Computed values

Fe2BP3O12 [P63/m]
functional: vdW-DF2
computed least direct gap: 1.24 eV

CaV₂O₆ [C2/m, no. 12], on the r2SCAN structure
functional: DD-RSH-CAM
computed band gap: 6.4 eV

LaRh [Cmcm, no. 63]
functional: hybrid DFT (HSE06)
formation energy: -0.9 eV per atom
experiment: formation enthalpy -113 kJ/mol (298 K, high temperature calorimetry)

inverse spinel NiFe₂O₄ [Imma, no. 74]
functional: r²SCAN+rVV10
bulk modulus: 204 GPa
experiment: NiFe2O4 (spinel, Fd-3m): bulk modulus 182 GPa

cubic Laves phase HoPt₂
functional: vdW-DF2
volume: 20 Å³ per atom
experiment: volume 18.23 Å³/atom (diffraction)

D019 LaAl₃
functional: optB88-vdW
lattice constant a: 6.722 Å
lattice constant c: 4.596 Å
experiment: a = 6.662, c = 4.609 Å (powder, X-ray diffraction)

RbY(TeO3)2 [Pnma]
functional: hybrid DFT (HSE06)
computed least direct gap: 4.47 eV

zinc blende CuCl
functional: hybrid DFT (HSE06)
electronic permittivity: 3.67
experiment: electronic permittivity 3.61

CuFeSe₂ [P4̄2m, no. 111]
functional: OFR2
spin moment of Fe: 2.77 μB

cubic Laves phase TaCo₂
functional: revPBE+D3
spin moment of Co: 0.33 μB

antifluorite Be₂B
functional: revTPSS
bulk modulus: 148 GPa
experiment: bulk modulus 126 GPa (ceramic, ultrasonic velocity)

CaCuP₂O₇ [P2₁/c, no. 14]
functional: PBE0
computed band gap: 5.1 eV